Calculated properties

At the SCAN level, SbS2 in C2/c shows a calculated smallest direct gap of 0.747 eV.
According to GW (G₀W₀@PBE), RbAuSe in Cmcm has a calculated smallest direct gap of 3.140 eV.
At the PBE level, a 2D sheet of Se1 Te1 W1 (biaxially strained in plane by +2%) shows a calculated smallest direct gap of 1.137 eV.
According to PBEsol, a 2D sheet of ordered In0.5Ga0.5Se (biaxially strained in plane by +0.75%) has a calculated smallest direct gap of 1.627 eV.
At the PBE level, zinc-blende GaP in F-43m shows a calculated smallest direct gap of 1.900 eV. Experiment gives it a smallest direct gap of 2.76 eV (300 K).
At the HSE06@PBE level, ZrSi3O8 in Fmm2 shows a calculated smallest direct gap of 6.538 eV.
According to PBE, Li2BiNbO6 in R3 has a calculated smallest direct gap of 1.761 eV.
According to PBE0@PBE, Hg1 Mg1 Te3 Zn1 in Imm2 has a calculated smallest direct gap of 2.122 eV.
According to PBE0, perovskite-type rubidium niobate in Amm2 (+2.4% uniaxial strain parallel to [001]) has a calculated smallest direct gap of 5.386 eV.
According to HSE06, SiO2 in P6222 (+1.5% uniaxial strain along [1-100]) has a calculated smallest direct gap of 7.721 eV. As measured, unstrained SiO2 (P42/mnm) has an optical gap of 8.75 eV (single crystal, 290 K, optical absorption threshold).
According to HSEsol, cuprite red copper oxide (+3% uniaxial strain parallel to [111]) has a calculated smallest direct gap of 1.983 eV. In experiments on unstrained Cu2O (Pn-3m), the band gap is 2.1 eV (direct).
According to PBEsol, Cu2 In1 O4 Sc1 in P-3m1 (+2% uniaxial strain parallel to [1-100]) has a calculated smallest direct gap of 0.834 eV.
At the HSE06@PBE level, ordered AlSe0.75S0.25 in P3m1 (+1.6% (0001) biaxial strain, out-of-plane dimension fixed) shows a calculated smallest direct gap of 2.712 eV.
According to HSE06@PBE, F3 Sn1 Tl1 in Pm-3m (pressure: 1.5 GPa) has a calculated smallest direct gap of 2.031 eV.
At the PBE0 level, palmierite-type Sr3P2O8 shows a calculated smallest direct gap of 8.421 eV.
According to LDA, wurtzite gallium monoarsenide has a calculated smallest direct gap of 0.156 eV. Experiment gives GaAs (F-43m) a band gap of 1.42 eV (300 K).
At the HSE06 level, ordered W0.5Mo0.5Si2 in P2 (-2.4% (001) biaxial strain) shows a calculated smallest direct gap of 0.991 eV.
At the HSE06@PBE level, ordered GaP0.4As0.6 in Imm2 (-2% uniaxial strain parallel to [010]) shows a calculated smallest direct gap of 1.779 eV. Measurements on unstrained GaP0.4As0.6 (alloy, F-43m) find a band gap of 1.91 eV (300 K).
According to HSEsol, Ge7Si3 in R3m (+1.6% biaxial strain in the (10-10) plane) has a calculated smallest direct gap of 0.840 eV.
According to AM05, Cl6 Cs2 Ga1 Tl1 in Fm-3m has a calculated smallest direct gap of 2.843 eV.
At the PBEsol0 level, In1 O3 Sc1 in P63/mmc shows a calculated smallest direct gap of 4.568 eV.
At the HSE06 level, dicopper selenide in R-3m shows a calculated smallest direct gap of 1.758 eV. Measurements on Cu2Se (fluorite, Fm-3m) find a band gap of 1.2 eV (300 K, direct, uncertain).
According to PBE0@PBE, ordered In0.5Al0.25Ga0.25As in Pm has a calculated smallest direct gap of 1.688 eV.
At the HSE06 level, ordered Hg0.125Cd0.875S0.75Se0.25 in Cm shows a calculated smallest direct gap of 1.573 eV.
At the HSE06@PBE level, H6 La1 O6 Y1 in P-6 (+2.4% (0001) biaxial strain, out-of-plane dimension fixed) shows a calculated smallest direct gap of 5.386 eV.
According to r2SCAN, YSc4N5 in C2/m (-1% biaxial strain in the (001) plane) has a calculated smallest direct gap of 1.136 eV.
According to mBJ, normal spinel dizinc stannate in Fd-3m has a calculated smallest direct gap of 2.114 eV.
At the rev-vdW-DF2 level, Bi2 Ge1 S2 Te2 in Cm (pressure: 4 GPa) (remark: doubtful: the gap is so narrow that the bands may be crossed or inverted) shows a calculated smallest direct gap of 0.227 eV.
At the PBEsol level, HfZrTi2O8 in P2 (+1% uniaxial strain along [010]) shows a calculated smallest direct gap of 3.139 eV.
According to GW (G₀W₀@PBE), ordered Mg0.5Zn0.5O in P4mm (+1.5% uniaxial strain parallel to [001]) has a calculated smallest direct gap of 4.578 eV. In the lab, Mg0.5Zn0.5O (alloy, P63mc) shows a band gap of 4.5 eV (film).
According to PW91, 19H-SiC in P3m1 (+2% biaxial strain in the (10-10) plane) has a calculated smallest direct gap of 3.057 eV. When unstrained SiC (3C, F-43m) is measured, the smallest direct gap is 6.0 eV (298 K).
According to r²SCAN0, O5 Ta1 V1 in Pm (pressure: 9 GPa) has a calculated smallest direct gap of 3.680 eV.